Calculated properties

Within r²SCAN+U, Na₂Cu₂Mn₃O₁₀ (C2/m) is found to have a volume of 11.7 Å³ per atom.
Within r²SCAN+rVV10, Cs₂FeCl₄ (Pnma) is found to have a volume of 32.2 Å³ per atom.
Li₂Gd₃Mg₁₃Ru₂ (P4/mmm) was studied in r²SCAN, where its volume equals 22.2 Å³ per atom.
Within r²SCAN+U, LiMo₂O₄ (P-1) is found to have a volume of 10.7 Å³ per atom.
Y₂Ta₃C₅ (R-3m) was studied in PBE, where its volume equals 12.8 Å³ per atom.
Within r²SCAN, Co₇Se₈ (P-3m1) is found to have a volume of 16.1 Å³ per atom.
Within HSEsol, RbLuSe₂ (R-3m) is found to have a volume of 28.6 Å³ per atom. When it is measured, the volume is 29.06 Å³/atom (153 K, diffraction).
KCo₂O₃ (P2₁) was studied in r²SCAN+U+rVV10, where its volume equals 13.8 Å³ per atom.
Within PBE, ScHfAu (F-43m) is found to have a volume of 23.6 Å³ per atom.
Within PBE, FeTa₂O₆ (R3) is found to have a volume of 12.5 Å³ per atom. As measured, FeTa2O6 (P42/mnm) has a volume of 11.52 Å³/atom (diffraction).
LiBF4 (R3) was studied in r²SCAN, where its volume equals 13.9 Å³ per atom. In experiments on LiBF4 (P3121), the volume is 12.67 Å³/atom (200 K, diffraction).
Within r²SCAN, PtGa2Te4 (P-3m1) is found to have a volume of 30.9 Å³ per atom.
Cs₃Bi₂Cl₉ (P-3m1) was studied in r²SCAN+rVV10, where its volume equals 33.0 Å³ per atom.
Within r²SCAN, LiMn₃Fe₂S₆ (C2) is found to have a volume of 20.3 Å³ per atom.
NaMn₂F₇ (C2/c) was studied in PBE, where its volume equals 15.1 Å³ per atom.
Li₂CdSnS₄ (Pmn2₁) was studied in PBE, where its volume equals 23.4 Å³ per atom. In experiments on it, the volume is 22.48 Å³/atom (296 K, diffraction).
Within r²SCAN0, Sr₃Sc₂O₅Cl₂ (I4/mmm) is found to have a volume of 16.4 Å³ per atom.
Within r²SCAN+rVV10, PH2Cl (Pnma) is found to have a volume of 16.6 Å³ per atom.
Within r²SCAN, SrSmIr (Cmcm) is found to have a volume of 31.7 Å³ per atom.
Within r²SCAN, Ba₂Al₂ZrO₇ (C2/c) is found to have a volume of 14.4 Å³ per atom.
Within PBEsol, Na₂RaCdSb₂ (Pmc2₁) is found to have a volume of 31.6 Å³ per atom.
CaTa₂O₆ (P2₁/c) was studied in PBE, where its volume equals 13.1 Å³ per atom. In experiments on CaTa2O6 (Pnma), the volume is 12.41 Å³/atom (diffraction).
CoFeSc₂O₆ (R3) was studied in PBE, where its volume equals 10.6 Å³ per atom.
SrHgSn (P6₃mc) was studied in r²SCAN, where its volume equals 29.3 Å³ per atom.
Within PBEsol, GaRe₂O₆ (P4₂/mnm) is found to have a volume of 10.3 Å³ per atom.
Within r²SCAN, LuPaO₄ (P4/mmm) is found to have a volume of 12.6 Å³ per atom.
Within r²SCAN+U, MnFeO₃ (R3) is found to have a volume of 10.1 Å³ per atom.
Ti₂TcGa (P4/mmm) was studied in r²SCAN, where its volume equals 15.2 Å³ per atom.
Within PBE, Lu₃S₄I (Cc) is found to have a volume of 27.0 Å³ per atom.
Eu₅SiO₄Cl₆ (C2/c) was studied in r²SCAN, where its volume equals 21.0 Å³ per atom. Measurements on it find a volume of 21.33 Å³/atom (diffraction).
NiAsTe (P2₁3) was studied in r²SCAN+rVV10, where its volume equals 18.5 Å³ per atom.
Within r²SCAN+rVV10, VMnNi₂Sb₂ (P2₁/m) is found to have a volume of 16.1 Å³ per atom.